Calculated properties

compound & symmetry & case & experiment & theory & remark & result \\
\hline
ZnMgO$_{2}$(11$\bar{2}$0) slab & No. 166 & 7.5 Å slab & ZnMgO2 (alloy, P63mc): band gap 4.5 eV (film) & HSEsol & - & calculated direct band gap 2.324 eV \\
SnBiSbSe4 & R3m & - & - & MACE-MPA-0 (machine-learned potential) & doubtful: it includes the strain energy of another functional's geometry & formation energy from the elements -0.4 eV atom⁻¹ \\
hafnium carbide & - & slab model of the (110) surface, ~14 Å thick, outermost Hf replaced by Ta & - & DFT-LDA & - & work function Φ 4.7 eV \\
MoHfN$_{2}$(11$\bar{2}$0) slab & No. 187 & 8.9 Å slab & - & DFT (PBEsol) & - & average distance from each atom to its closest neighbor 2.096 angstrom; vertical distance between the film's topmost and bottommost nuclei 7.535 angstrom; min. internuclear distance 2.025 angstrom \\
VNiSi & F-43m & neutral Si vacancy, 24-atom cell & - & DFT (PBEsol) & - & average outward relaxation of the first-neighbor shell around the defect 0.053 angstrom; largest displacement magnitude among host-lattice atoms 0.077 angstrom \\
Al$_{2}$Ga$_{3}$InN$_{6}$ & No. 8 & V$_{Ga}^{0}$ center (site 1 of 3), supercell size: 36 atoms, reference: pure elements & - & MACE-MPA-0 (machine-learned potential) & - & formation enthalpy 6.3 eV \\
SnGeSi$_{4}$(010) slab & No. 44 & H-passivated thin film, t = 12.0 Å & - & r2SCAN meta-GGA & - & surface energy referenced to the bulk and molecular H$_{2}$ 0.151 J/m^2 \\
M'-type yttrium tantalate(010) slab & - & 11.1 Å slab & bulk YTaO4 (C2/c): band gap 5.0 eV (transmittance) & DFT-LDA & - & calculated direct band gap 4.135 eV \\
In$_{4}$Au(110) slab & No. 68 & 5.6 Å slab & - & DFT (PBEsol) & - & average distance from each atom to its closest neighbor 2.781 angstrom; vertical distance between the film's topmost and bottommost nuclei 3.345 angstrom; min. internuclear distance 2.728 angstrom \\
Cd$_{2}$CaAs$_{2}$ & No. 164 & Cd$_{As}^{0}$ center, supercell size: 30 atoms, reference: pure elements & - & DFT (PBE) & doubtful & formation enthalpy 2.4 eV \\
MgTiO3 & - & sheet & - & WC & - & calculated widest DOS gap near the Fermi level E$_{F}$ 3.414 eV; calculated energy separation between the highest filled and lowest empty states 3.414 eV \\
FeB-type NiY & No. 62 & - & volume 20.34 Å³/atom (diffraction) & PET-OMAD-S (machine-learned potential) & - & volume per atom 19 Å³ per atom \\
TiBr3 & R-3 & - & a = 6.46, c = 18.64 Å (DO5), density 4.24 g/cm³ (rhombohedral, X-ray diffraction) & PBE+D3(BJ) & - & cell parameter a 6.295 angstrom; c-axis length 18.52 angstrom; ρ 4.507 g/cm³; average distance from each atom to its closest neighbor 2.570 angstrom; mean interlayer distance 6.174 angstrom \\
1T-Nb$_{2}$CS$_{2}$ & No. 164 & ultrathin sheet, 3L & - & PBE+D3(BJ) & - & work function Φ 5.6 eV \\
Ni$_{8}$PtMn$_{3}$ & No. 123 & Co$_{Ni}$ center (site 2 of 3), 12.5% Co substitution & - & vdW-DF2 & - & density of states within about 0.4 eV of the Fermi energy 1.023 states/eV per atom; spin polarization near E$_{F}$ -10.45 %; net spin magnetization integrated over the cell 15.69 Bohr magnetons; maximum local spin moment 3.329 Bohr magnetons \\
Mo$_{2}$Hf$_{2}$C$_{3}$ & No. 160 & Fe$_{Mo}$ center (3-fold site), substitution level 1/8 & - & DFT (PBEsol) & - & ΔE$_{sub}$ 0.5 eV \\
Sn$_{4}$RuMg & No. 140 & Pt$_{Ru}$ center, substitution level 1/4 & - & DFT (PBEsol) & - & ΔE$_{sub}$ 0.2 eV \\
AlIrRuTi & No. 99 & Ti$_{Al}^{0}$ center, supercell size: 32 atoms, reference: pure elements & - & PET-OMat-S+D3(BJ) (machine-learned potential) & - & formation enthalpy 0.3 eV \\
arsenopyrite-type RuSbTe(001) slab & No. 14 & 6.1 Å slab & - & HSE06 hybrid DFT & doubtful: the step to a band edge, which was taken from another method's bands, may not hold here & electron affinity 4.9 eV \\
Nb2CN & Pmmn & neutral C-on-N antisite, 32-atom cell, from the pure elements & - & DFT (PBEsol) & - & formation enthalpy 1.1 eV \\
LiSbSeS & No. 6 & - & - & HSE06 hybrid DFT & - & calculated energy gap 0.3 eV \\
Al$_{3}$PAs$_{2}$ & No. 119 & - & - & r²SCAN+D3(BJ) & - & reciprocal of the direction-averaged inverse hole effective mass 0.299 m0 \\
RuCo(11$\bar{2}$0) slab & No. 166 & 7.7 Å slab & - & DFT (PBEsol) & - & γ$_{surf}$ 3.0 J/m^2 \\
ZnBeO$_{2}$ & No. 156 & - & - & SevenNet-l3i5 (machine-learned potential) & - & volume per atom 10 Å³ per atom \\
AuCsIBr$_{2}$ & No. 69 & - & - & DFT (PBEsol) & doubtful & calculated energy gap 0.0 eV \\
Si$_{3}$Ge & No. 115 & - & - & PET-OMat-S (machine-learned potential) & - & volume per atom 21 Å³ per atom \\
AlNb$_{2}$TaCN$_{3}$ & No. 25 & - & - & r2SCAN meta-GGA & - & density of states within about 0.4 eV of the Fermi energy 0.324 states/eV per atom \\
Al$_{4}$AsP$_{3}$ & No. 215 & - & - & DFT (PBEsol) & - & reciprocal of the direction-averaged inverse hole effective mass 0.309 m0; G$_{Hill}$ 44.33 GPa; VRH-averaged elastic modulus E 112.9 GPa; ω$_{max}$(Γ) of the simulation cell 423.9 cm-1; mixing energy relative to AlAs and AlP in the F$\bar{4}$3m structure 5.386 meV atom⁻¹; Hill-averaged Poisson ratio 0.274 \\
LaAsTe & No. 62 & - & - & PBEsol+D3 & doubtful: the gap is so narrow that the bands may be crossed or inverted & calculated direct band gap 0.068 eV \\
GeC & P-6m2 & sheet, 3 layers & - & AM05 & - & VBM depth below vacuum 4.9 eV \\
Ag$_{2}$Pd(001) slab & No. 71 & 17.3 Å slab & - & DFT (PBEsol) & doubtful: it includes the strain energy of another functional's geometry & γ$_{surf}$ 1.3 J/m^2 \\
GaInSeTe & No. 160 & Br$_{Se}$ center, (0001) biaxial strain ε$_{∥}$ = -2.4% (ordered-cell indexing), 1 of 7 sublattice sites & - & DFT-LDA & doubtful: it includes the strain energy of another functional's geometry & ΔE$_{sub}$ 0.1 eV \\